Calculated properties

Within MACE-MPA-0 (machine-learned potential), B2 MgLa (space group Pm-3m) is found to have an atomic volume of 31 Å^3/atom. Experimentally, it has a volume of 31.05 Å³/atom (diffraction).
Sc$_{2}$CuAu (space group #123) was studied in DFT-r2SCAN, where its atomic volume equals 18 Å^3/atom.
Within PET-OMAD-S (machine-learned potential), delafossite LaCuO2 (space group R-3m) is found to have an atomic volume of 18 Å^3/atom. In experiments on LaCuO2 (R-3m), the volume is 18.10 Å³/atom (diffraction).
Within PET-MAD-S 1.6 (machine-learned potential), Sn$_{2}$GeSi (space group #115) is found to have an atomic volume of 28 Å^3/atom.
Within DFT-PBE, AlBP$_{2}$ (space group #115) (-2.25% isotropic strain within the (110) plane) is found to have an atomic volume of 16 Å^3/atom.
HfNbC$_{2}$ (space group #123) was studied in DFT-r2SCAN, where its atomic volume equals 12 Å^3/atom.
Within PET-OMAD-S (machine-learned potential), cubic InN is found to have an atomic volume of 16 Å^3/atom. In experiments on InN (P63mc), the volume is 15.39 Å³/atom (diffraction).
Within DFT-PBEsol, fcc ScH$_{2}$ is found to have an atomic volume of 9 Å^3/atom. In experiments on it, the volume is 9.12 Å³/atom (diffraction).